compound & space group & system & expt. & method & remark & result \\
\hline
PtTe5 & P2/m & (001) surface & - & r2SCAN+rVV10 & - & work function 4.47 eV \\
Nb$_{2}$O$_{2}$F$_{3}$ & C2/c & - & - & r2SCAN+rVV10 & - & bulk modulus 109 GPa \\
Ti3C2As & P63/mmc & - & - & r2SCAN & - & volume 12.2 Å³ per atom \\
BaSr$_{3}$Ag$_{4}$(101) surface & Pm & - & - & r2SCAN & on the Sr side of (101), N next to Ba and Sr, H to Sr & energy of NH3's fragments side by side in r2SCAN -1.76 eV \\
Hf$_{3}$Zr$_{3}$Mo$_{4}$N$_{6}$S$_{8}$Br$_{4}$F$_{2}$ & R3 & - & - & r2SCAN & - & density 5.44 g/cm³; energy above competing phases 17 meV/atom; cohesive energy 5.64 eV/atom \\
LiSc2Te4 & Fd-3m & - & - & r2SCAN+rVV10 & - & net magnetic moment 0.00 μB per atom \\
Sr$_{3}$ONF & Pnma & - & - & HSE06 & - & theoretical least direct gap 2.92 eV; theoretical band gap with spin-orbit coupling 2.92 eV; density 4.73 g/cm³; energy above competing phases 12 meV/atom \\
Th$_{2}$Te$_{3}$Se$_{3}$ & Pm & start: r²SCAN & - & G0W0@r2SCAN & - & least direct gap by G0W0 from r2SCAN 1.43 eV; excess of the least direct gap over the band gap by G0W0 from r2SCAN 0.15 eV \\
Sn$_{3}$Ge$_{3}$N$_{8}$ & R-3m & - & - & r2SCAN & - & theoretical least direct gap 1.38 eV \\
Lu$_{5}$Si$_{4}$ & Pnma & - & - & r2SCAN & - & net magnetic moment 0.00 μB per atom \\
Li$_{8}$TlBi$_{2}$GaO$_{12}$ & P2 & - & - & r2SCAN & - & theoretical band gap 1.30 eV \\
Cr$_{2}$GeC MAX phase(10-10) surface & - & - & - & PBEsol & - & work function 4.36 eV \\
Fe$_{4}$Co$_{2}$GaSb$_{2}$ & Cmcm & - & - & a learned potential, on slabs that it relaxed and DFT didn't & - & mean surface energy of the equilibrium shape, from slabs that a learned potential relaxed and DFT didn't 1.24 J/m²; share of the equilibrium shape on its main form of face, from slabs that a learned potential relaxed and DFT didn't 41 %; flatness of the equilibrium shape, from slabs that a learned potential relaxed and DFT didn't 1.03; elongation of the equilibrium shape, from slabs that a learned potential relaxed and DFT didn't 1.47; sphericity of the equilibrium shape, from slabs that a learned potential relaxed and DFT didn't 0.92 \\
AgCuO$_{2}$ & R-3m & - & - & r2SCAN & - & formation energy -0.51 eV per atom \\
Ni3Ti-type HfPd$_{3}$ & - & - & volume 15.57 Å³/atom (diffraction) & r2SCAN & - & volume 15.7 Å³ per atom \\
Ba$_{18}$Y$_{11}$BiMo$_{6}$O$_{54}$ & P-1 & - & - & r2SCAN, without spin-orbit coupling, averaged at 300 K, over all directions & or more & mean hole mass 50.00 mₑ \\